{"formula": "ordered Si₀.₅Ge₀.₅", "sg": "Cm, #8", "xc": "GFN1-xTB (tight binding)", "volume [Å³ per atom]": 23.2}
{"formula": "ordered Sn₀.₂₅Si₀.₂₅Ge₀.₅", "sg": "R3m, #160", "case": "+1.6% [0001] uniaxial strain", "xc": "GGA-PBE", "volume [Å³ per atom]": 26.1}
{"formula": "NaLaHf₂O₆", "sg": "I4̄2m, #121", "case": "(110) in-plane biaxial strain of -1%", "xc": "r2SCAN meta-GGA", "volume [Å³ per atom]": 13.0}
{"formula": "Cd₆S₅Se", "sg": "P4̄m2, #115", "xc": "GGA-PBEsol", "volume [Å³ per atom]": 25.2}
{"formula": "ordered Cd₀.₅Zn₀.₅S", "sg": "P3m1, #156", "xc": "GGA-PBEsol", "volume [Å³ per atom]": 21.8}
{"formula": "α-quartz SiO₂", "sg": "P3₂21, #154", "xc": "PET-OMat-S (machine-learned potential)", "volume [Å³ per atom]": 13.3, "expt.": "volume = 12.58 Å³/atom (298 K, diffraction)"}
{"formula": "NbAsP", "sg": "Cm", "case": "-2.25% uniaxial strain along [010]", "xc": "SevenNet-0 (machine-learned potential)", "volume [Å³ per atom]": 17.5}
{"formula": "ordered Zr₀.₂₅Ti₀.₇₅Si", "sg": "Pm, #6", "xc": "SevenNet-l3i5 (machine-learned potential)", "volume [Å³ per atom]": 15.7}
{"formula": "PdAuSn6Bi2", "sg": "P2", "xc": "GGA-PBEsol", "volume [Å³ per atom]": 25.2}
{"formula": "cubic KNbO₃", "case": "+1.2% [111] uniaxial strain", "xc": "DFT-LDA", "volume [Å³ per atom]": 12.5, "expt.": "unstrained KNbO3 (P4mm): volume = 12.98 Å³/atom (diffraction)"}
{"formula": "epsilon-TiO", "xc": "MACE-MPA-0 (machine-learned potential)", "volume [Å³ per atom]": 10.3, "expt.": "TiO (Fm-3m): volume = 9.11 Å³/atom (diffraction)"}
{"formula": "SbGaAlN3", "sg": "Cc", "xc": "vdW-DF2", "volume [Å³ per atom]": 14.7}
{"formula": "Nb₂CP", "sg": "Pmc2₁, #26", "case": "at 4.5 gigapascals", "xc": "PET-MAD-S 1.6 (machine-learned potential)", "volume [Å³ per atom]": 13.9}
{"formula": "Au₃CuNi₂Sn₂", "sg": "Amm2, #38", "case": "-1.2% [100] uniaxial strain", "xc": "PET-OMat-S (machine-learned potential)", "volume [Å³ per atom]": 17.2}
{"formula": "In₃GaPAs₃", "sg": "Pmm2, #25", "xc": "GGA-PBEsol", "volume [Å³ per atom]": 26.1}
{"formula": "GaAlNP", "sg": "P3m1, #156", "case": "(0001) in-plane biaxial strain of +1.6%", "xc": "GGA-PBE", "volume [Å³ per atom]": 16.1}
{"formula": "SnO₂", "sg": "P6₂22, #180", "xc": "GGA-PBEsol", "volume [Å³ per atom]": 22.7, "expt.": "SnO2 (P42/mnm): volume = 11.97 Å³/atom (diffraction)"}
{"formula": "Na2NiVO4", "sg": "C2/m", "xc": "SevenNet-0 (machine-learned potential)", "volume [Å³ per atom]": 10.6}
{"formula": "Li₂TaNbO₆", "sg": "C2, #5", "case": "+0.5% [001] uniaxial strain", "xc": "GGA-PBEsol", "volume [Å³ per atom]": 12.0}
{"formula": "CuCo5S8", "sg": "F-43m", "case": "+0.5% biaxial strain in the (111) plane", "xc": "PET-OMat-S (machine-learned potential)", "volume [Å³ per atom]": 14.8}
{"formula": "ScVAs₂", "sg": "R3̄m, #166", "case": "(0001) in-plane biaxial strain of +1.6%", "xc": "GGA-PBEsol", "volume [Å³ per atom]": 18.0}
{"formula": "ordered Mg₀.₄Zn₀.₆Te", "sg": "Imm2, #44", "xc": "GGA-PBE", "volume [Å³ per atom]": 31.9}
{"formula": "PdSe2", "sg": "Pa-3", "case": "-0.8% biaxial strain in the (111) plane", "xc": "GGA-PBE", "volume [Å³ per atom]": 20.4, "expt.": "unstrained PdSe2 (Pbca): volume = 21.20 Å³/atom (diffraction)"}
{"formula": "YBiTe₂", "sg": "P3m1, #156", "xc": "PBE+D3(BJ)", "volume [Å³ per atom]": 32.4}
{"formula": "Li₃Al₂", "sg": "R3̄m, #166", "case": "(0001) in-plane biaxial strain of +3%", "xc": "PET-MAD-S 1.6 (machine-learned potential)", "volume [Å³ per atom]": 17.3}
{"formula": "Cr2WMoN4", "sg": "P3m1", "case": "+2.4% biaxial strain in the (0001) plane", "xc": "PET-OMAD-S (machine-learned potential)", "volume [Å³ per atom]": 9.2}
{"formula": "NaLiSc2Te4", "sg": "P4/mmm", "xc": "GGA-PBE", "volume [Å³ per atom]": 26.6}
{"formula": "AuGaSeTe", "sg": "R3m", "xc": "optB88-vdW", "volume [Å³ per atom]": 26.2}
{"formula": "Y₂Re₄SiGeC₂", "sg": "Amm2, #38", "case": "(001) in-plane biaxial strain of -2.4%", "xc": "MACE-MPA-0 (machine-learned potential)", "volume [Å³ per atom]": 15.6}
{"formula": "Ti₇C₃N₄", "sg": "R3m, #160", "case": "(112̄0) in-plane biaxial strain of +0.75%", "xc": "GGA-PBEsol", "volume [Å³ per atom]": 9.7}
{"formula": "diamond (C)", "xc": "r2SCAN meta-GGA", "volume [Å³ per atom]": 5.6, "expt.": "volume = 5.67 Å³/atom (293 K, diffraction)"}
{"formula": "Pu2C3-type La₂C₃", "case": "(001) in-plane biaxial strain of +1.6%", "xc": "PET-MAD-S 1.6 (machine-learned potential)", "volume [Å³ per atom]": 17.4, "expt.": "unstrained La2C3 (I-43d): volume = 17.14 Å³/atom (diffraction)"}